Within r²SCAN, GaLa2Pt (No. 38) is found to have a shear modulus of 14 GPa and a Young's modulus of 39 GPa.
Sc2(CN2)3 (scandium carbodiimide) (No. 167) was studied in DD-RSH-CAM, where its theoretical band gap equals 5.98 eV.
AgAsIn2Te2 (No. 119) was studied in HSE, where its strongest infrared line in HSE06 equals 206 cm⁻¹, its strength of the strongest infrared line in HSE06 equals 324 km/mol per formula unit, its strength per volume of all the infrared lines in HSE06 equals 4.35 km/mol per Å³, its share of the strongest infrared line in the strength of all, in HSE06 equals 39 % and its highest vibration at Γ, without the longitudinal shift, in HSE06 equals 208 cm⁻¹.
CaAl2Si2-type As2BaMg2 was studied in TASK, where its theoretical excess of the least direct gap over the band gap in TASK equals 0.70 eV.
Within vdW-DF3-opt2, BiMoO4 (No. 52) is found to have an energy of formation of -1.81 eV per atom.
Si3N4 (silicon nitride) (No. 176) (temperature: 300, grain: 20) was studied in Boltzmann equation in PET-MAD, on a structure that the potential relaxed and DFT didn't, where its share of the lattice thermal conductivity that is tunnelling between modes at 300 K by the Boltzmann equation in a learned potential equals 0.16 %, its share of the heat-carrying phonons' scattering that is by four-phonon collisions at 300 K by the Boltzmann equation in a learned potential equals 2.6 %, its free path beyond which half of the heat is carried at 300 K by the Boltzmann equation in a learned potential equals 221.0 nm, its lattice thermal conductivity along a at 300 K by the Boltzmann equation in a learned potential equals 110.88 W/(m K), its lattice thermal conductivity along b at 300 K by the Boltzmann equation in a learned potential equals 110.88 W/(m K) and its lattice thermal conductivity along c at 300 K by the Boltzmann equation in a learned potential equals 273.37 W/(m K). When Si3N4 (P63) is measured, the thermal conductivity is 69 W/(m K) (in the basal plane, 300 K, thermoreflectance microscopy). When Si3N4 (β, P63/m) is measured, the thermal conductivity is 180 W/(m K) (single crystal, along c, single grain within a sintered ceramic, thermoreflectance microscopy).
Within r2SCAN+U, CrFeMgO4 (No. 74) is found to have a bulk modulus of 180 GPa.
N2Sc2Zr (No. 71) was studied in r²SCAN, where its net moment equals 0.00 μB per atom.
Within r²SCAN, GeLaSi (No. 74) is found to have a width of the hyperbolic range of photon energy of 0.00 eV, a chroma C* of 7, a lightness L* of 78, a redness a* of 2, a yellowness b* of 7 and a least plasma energy over polarisations of 4.64 eV.
Within r²SCAN, As2CaPd2 (No. 139) is found to have a phonon-limited resistivity at 300 K along the best direction in r2SCAN, with any correction for spin-orbit coupling of 16.47 μΩ cm.
Within HSE, Ag2HgSnSe2S2 (C2) is found to have a theoretical band gap of 0.84 eV.
Co2Ge2Nd (No. 139) was studied in r2SCAN+rVV10, where its chroma C* equals 4, its lightness L* equals 72, its redness a* equals -1, its yellowness b* equals 4, its least plasma energy over polarisations equals 2.53 eV and its ratio of the second-greatest to the greatest of the three principal plasma energies equals 0.88.
O4Ti2V (No. 12) (temperature: 300) was studied in Boltzmann equation in r2SCAN+U, where its mean width of the phonons, as a share of their frequency, in r2SCAN+U at 300 K equals 0.9 % and its share of the lattice thermal conductivity that is tunnelling between modes at 300 K by the Boltzmann equation in r2SCAN+U equals 1.21 %.
InSn3Y2 (No. 65) was studied in optB86b-vdW, where its net moment equals 0.00 μB per atom.
CeSn3 (Pm-3m) was studied in r²SCAN, where its energy of formation equals -0.54 eV per atom. In the lab, it shows a formation enthalpy of -234.4 kJ/mol (powder, direct calorimetry).
AgCdCuGeSe4 (No. 82) was studied in r²SCAN, where its bulk modulus equals 58 GPa.
GaMn6Sn5Zr (No. 187) was studied in r²SCAN, where its volume equals 18.1 Å³ per atom.
OTi3 (No. 163) was studied in r²SCAN, where its shear modulus equals 52 GPa and its Young's modulus equals 142 GPa.
As4Ga4HgS (No. 160) was studied in r2SCAN+rVV10, where its lattice thermal conductivity along a at 300 K by the Boltzmann equation in r2SCAN equals 7.88 W/(m K), its lattice thermal conductivity along b at 300 K by the Boltzmann equation in r2SCAN equals 7.88 W/(m K), its lattice thermal conductivity along c at 300 K by the Boltzmann equation in r2SCAN equals 1.88 W/(m K), its free path beyond which half of the heat is carried at 300 K by the Boltzmann equation in r2SCAN equals 25.6 nm, its mean lattice thermal conductivity with one isotope of each element at 300 K by the Boltzmann equation in r2SCAN equals 5.96 W/(m K) and its share of the heat-carrying phonons' scattering that is by four-phonon collisions at 300 K by the Boltzmann equation in r2SCAN equals 20.1 %.
Ga3Na3O12Te2 (No. 230) was studied in r²SCAN, where its volume equals 11.8 Å³ per atom.
Within rev-vdW-DF2, InLaO (No. 129) is found to have a volume of 23.5 Å³ per atom.
Within r²SCAN, SbSc5Se4 (No. 71) is found to have a density of 5.14 g/cm³, an energy above competing phases of 44 meV/atom, a cohesive energy of 4.93 eV/atom and a states at Fermi level of 0.57 per eV per atom.
Within Boltzmann equation in r2SCAN+rVV10, NiSnCl6 (P-31c) is found to have a mean width of the phonons, as a share of their frequency, at 300 K by the Boltzmann equation in r2SCAN of 1.66 %.
MgZnSi2As4 (I-4) was studied in r²SCAN, where its shear modulus equals 39 GPa and its Young's modulus equals 98 GPa.
Within r²SCAN, Si3Sr2Zn6 (No. 189) is found to have a density of 5.13 g/cm³, an energy above competing phases of 18 meV/atom, a cohesive energy of 2.73 eV/atom and a states at Fermi level of 0.19 per eV per atom.
Within r2SCAN+rVV10, the (100) C5Ca4CoNi2 surface (No. 12) is found to have a surface energy of 1.19 J/m².
Within Boltzmann equation in the hybrid HSE06, BaMgO2 (No. 152) is found to have a share of the lattice thermal conductivity that is tunnelling between modes at 300 K by the Boltzmann equation in HSE06 of 10.64 %, a ratio of the best direction's lattice thermal conductivity to the worst's at 300 K by the Boltzmann equation in HSE06 of 1.03, a lattice thermal conductivity in HSE06 at 300 K in the worst direction of 3.91 W/(m K), a mean width of the phonons, as a share of their frequency, at 300 K by the Boltzmann equation in HSE06 of 2.55 % and a mean lattice thermal conductivity at 300 K by the Boltzmann equation in HSE06 of 3.95 W/(m K).
Within r2SCAN+rVV10, hexagonal rubidium hexafluorogermanate (No. 186) is found to have a density of 4.21 g/cm³, an energy above competing phases of -64 meV/atom and a cohesive energy of 4.28 eV/atom.
the (111) CaGeSe2 surface (No. 6) was studied in r2SCAN+rVV10, where its surface energy equals 0.53 J/m².
Within GGA-PBEsol, Ca6HfS8 (No. 225) (temperature: 300) is found to have a lattice thermal conductivity in its best direction at 300 K by the Boltzmann equation in PBEsol of 5.58 W/(m K), a mean lattice thermal conductivity with one isotope of each element at 300 K by the Boltzmann equation in PBEsol of 5.68 W/(m K), a share of the heat-carrying phonons' scattering that is by four-phonon collisions at 300 K by the Boltzmann equation in PBEsol of 7.0 %, a free path beyond which half of the heat is carried at 300 K by the Boltzmann equation in PBEsol of 19.5 nm, a lattice thermal conductivity along a at 300 K by the Boltzmann equation in PBEsol of 5.58 W/(m K) and a lattice thermal conductivity along b at 300 K by the Boltzmann equation in PBEsol of 5.58 W/(m K).
Ag2GeHgTe4 (No. 82) was studied in r2SCAN+rVV10, where its lattice thermal conductivity along a at 300 K by the Boltzmann equation in r2SCAN equals 0.45 W/(m K), its lattice thermal conductivity along b at 300 K by the Boltzmann equation in r2SCAN equals 0.45 W/(m K), its lattice thermal conductivity along c at 300 K by the Boltzmann equation in r2SCAN equals 0.32 W/(m K), its free path beyond which half of the heat is carried at 300 K by the Boltzmann equation in r2SCAN equals 5.4 nm, its mean lattice thermal conductivity with one isotope of each element at 300 K by the Boltzmann equation in r2SCAN equals 0.41 W/(m K) and its share of the heat-carrying phonons' scattering that is by four-phonon collisions at 300 K by the Boltzmann equation in r2SCAN equals 31.8 %.
CaO3Sn2 (No. 62) was studied in r2SCAN+rVV10, where its theoretical least direct gap equals 1.79 eV.